DFT results

At the r2SCAN level, Ti2TaC3 in Pnma shows a volume of 10.5 Å³/atom.
According to r2SCAN, MgFePd2 in P4/mmm has a volume of 14.9 Å³/atom.
According to r2SCAN, Hf3TaNi12 in P4/mmm has a volume of 12.5 Å³/atom.
According to r2SCAN, Cd2SiF8 in C2/m has a volume of 12.5 Å³/atom.
At the r2SCAN+U level, NaFe3(CO3)4 in R32 shows a volume of 10.3 Å³/atom.
According to r2SCAN, La3Au5 in Fdd2 has a volume of 25.3 Å³/atom.
At the r2SCAN level, AcSnRuO6 in P-31c shows a volume of 14.6 Å³/atom.
At the r2SCAN level, Ca4In3 in R-3 shows a volume of 29.5 Å³/atom.
At the r2SCAN+rVV10 level, Tl2SrPuSe4 in P2/m shows a volume of 30.3 Å³/atom.
At the r2SCAN level, K2Pd3US6 in Fmmm shows a volume of 24.3 Å³/atom. Experimentally, K2Pd3US6 (Fmmm) has a volume of 23.55 Å³/atom (89 K, diffraction).
At the r2SCAN level, FeCo3 in Pm-3m shows a volume of 11.1 Å³/atom.
At the r2SCAN+U level, K4NaCe3O8 in R-3m shows a volume of 17.0 Å³/atom.
At the r2SCAN level, Sc6Rh5Pt in Cmmm shows a volume of 16.7 Å³/atom.
According to r2SCAN+rVV10, C3H6N14O2 in P-1 has a volume of 9.4 Å³/atom.
According to r2SCAN, AgAu2Sn4 in C2/m has a volume of 24.2 Å³/atom.
At the r2SCAN level, Ag3MnS4 in I-42m shows a volume of 21.6 Å³/atom.
According to r2SCAN+rVV10, NaLiSn2Se4 in Fmm2 has a volume of 24.5 Å³/atom.
At the r2SCAN level, ThHg3 in P63/mmc shows a volume of 24.9 Å³/atom. Experiment gives ThHg3 (P63/mmc) a volume of 23.94 Å³/atom (diffraction).
At the r2SCAN level, VFe14Zn in Cmmm shows a volume of 11.9 Å³/atom.
At the r2SCAN level, YRuF6 in C2/m shows a volume of 16.7 Å³/atom.
At the r2SCAN level, LaY3Au4 in R-3m shows a volume of 24.1 Å³/atom.
According to r2SCAN, NaEu2O3 in Immm has a volume of 15.2 Å³/atom.
According to r2SCAN, KPtO2 in Cmcm has a volume of 19.3 Å³/atom.
At the r2SCAN level, Cu3TeS3Br in R3m shows a volume of 20.6 Å³/atom.
According to r2SCAN, MgAg12Al6 in R-3 has a volume of 16.6 Å³/atom.
According to r2SCAN, La3CuO in Cmcm has a volume of 24.4 Å³/atom.
At the r2SCAN level, Ca3Au2Si3 in Cmcm shows a volume of 22.1 Å³/atom.
At the r2SCAN level, La6ZnGe2 in Immm shows a volume of 31.1 Å³/atom.
At the r2SCAN level, Ca2AuGa in P21/m shows a volume of 25.9 Å³/atom.
According to r2SCAN, CoPtP in F-43m has a volume of 13.5 Å³/atom.
According to r2SCAN+rVV10, C7H5BF2O3 in P21/c has a volume of 9.8 Å³/atom.
At the r2SCAN level, Rh3Cu5 in R-3m shows a volume of 12.6 Å³/atom.